| Crystal | Space group | System | observed | Functional | Remark | Result |
|---|---|---|---|---|---|---|
| RuO2 | P42/mnm | - | - | BEEF-vdW | - | magnetization M 0.00 μB/atom |
| Er2CdS4 | Fd-3m | - | volume 24.42 Å³/atom (diffraction) | PBE | - | volume 25.2 A^3/atom |
| Ba4Ga4SnSe12 | P-421c | - | - | PBE | - | formation energy from the elements -1.19 eV/atom |
| helvite (Be<sub>3</sub>Mn<sub>4</sub>Si<sub>3</sub>O<sub>12</sub>S) | - | - | - | RPBE | in its own antiferromagnetic order | magnetization M 0.00 μB/atom |
| rock salt YbSe | Fm-3m | - | a = 5.93 Å | optB86b-vdW | - | unit cell dimension a 5.789 Å |
| olivine Mg<sub>2</sub>SiO<sub>4</sub> | - | - | volume 10.37 Å³/atom (diffraction) | revTPSS | - | volume 10.5 A^3/atom |
| La<sub>10</sub>OSe<sub>14</sub> | I4<sub>1</sub>/acd | geometry: r2SCAN-rVV10 | - | B3LYP | - | calculated electronic band gap 2.78 eV |
| wurtzite InN | P63mc | - | bulk modulus 126 GPa (wurtzite) | r2SCAN+D3 | - | B<sub>0</sub> 143 GPa |
| rhombohedral B<sub>4</sub>C | - | - | formation enthalpy -17.1 kcal/mol (298 K) | vdW-DF3-opt2 | - | formation energy from the elements -0.04 eV/atom |
| RbPb<sub>2</sub>Br<sub>5</sub> | I4/mcm | - | optical gap 3.51 eV (tetragonal layered, powder, optical absorption spectroscopy) | AM05 | - | calculated electronic band gap 3.03 eV |
| CsMnBr<sub>3</sub> | P6<sub>3</sub>/mmc | - | a = 7.618 Å (CsNiCl3 type) | PBE+U | - | unit cell dimension a 7.852 Å; lattice parameter c 6.665 Å |
| V<sub>2</sub>GeC | P6<sub>3</sub>/mmc | - | - | r2SCAN+D3 | the same as without the splitting, since it is a metal in r²SCAN+D3 | top Γ-point phonon frequency ν<sub>max</sub> with the long-range dipole-dipole (LO-TO) correction 676 1/cm |
| BeTe | F-43m | - | BeTe (F-43m): C11 89 GPa (film, Raman frequencies of folded acoustic phonons) | rVV10 | - | shear modulus of a randomly oriented polycrystal 39.6 GPa; Young's modulus (isotropic average) 96.2 GPa; Poisson's ratio (polycrystalline average) 0.214; second-order elastic constant C<sub>11</sub> 94.8 GPa; second-order elastic constant C<sub>12</sub> 36.7 GPa; second-order elastic constant C<sub>13</sub> 36.7 GPa |
| BaDy2CuO5 | Pnma | - | - | RPBE | of the electrons alone, at long wavelengths | n 2.49; birefringence δ 0.476 |
| zinc blende GaSb | F-43m | - | C44 43.16 GPa (single crystal, 298 K) | rVV10 | - | second-order elastic constant C<sub>33</sub> 68.6 GPa; second-order elastic constant C<sub>44</sub> 34.7 GPa; second-order elastic constant C<sub>66</sub> 34.7 GPa |
| Mo<sub>2</sub>S<sub>3</sub> | P2<sub>1</sub>/m | - | - | rVV10 | - | magnetization M 0.00 μB/atom |
| CaB<sub>3</sub>O<sub>3</sub>(OH)<sub>5</sub>·4H<sub>2</sub>O | P2<sub>1</sub>/c | - | - | r2SCAN0 | - | calculated min. direct gap 8.00 eV |
| TiCl<sub>4</sub> | P2<sub>1</sub>/c | - | - | B3LYP | it relaxed far from the starting structure | calculated min. direct gap 5.33 eV |
| crednerite CuMnO<sub>2</sub> | - | - | a = 5.592, b = 2.883, c = 5.892 Å (on the paper's own axes) | PBE+U | - | unit cell dimension a 5.771 Å; unit-cell edge length b 2.950 Å; lattice parameter c 5.903 Å; β 103.90 degrees |
| zinc blende InP | F-43m | - | volume 25.41 Å³/atom (diffraction) | PBE | - | volume 26.4 A^3/atom |
| Ca(OH)<sub>2</sub> | P-3m1 | - | cohesive energy 2097.9 kJ/mol (298 K, enthalpy of atomisation at 298.15 K) | r²SCAN | - | energy required to separate the solid into free neutral atoms 4.50 eV/atom |
| NbN | Fm-3m | - | volume 10.57 Å³/atom (diffraction) | HSEsol | - | volume 10.3 A^3/atom |
| olivine LiMnPO<sub>4</sub> | - | - | a = 10.419, b = 6.088, c = 4.73 Å (150 K, four-circle X-ray diffraction, on the paper's own axes) | revPBE | - | unit cell dimension a 10.658 Å; unit-cell edge length b 6.220 Å; lattice parameter c 4.836 Å |
| orthorhombic WTe<sub>2</sub> | - | - | - | OFR2 | - | local spin moment on W 0.00 Bohr magnetons |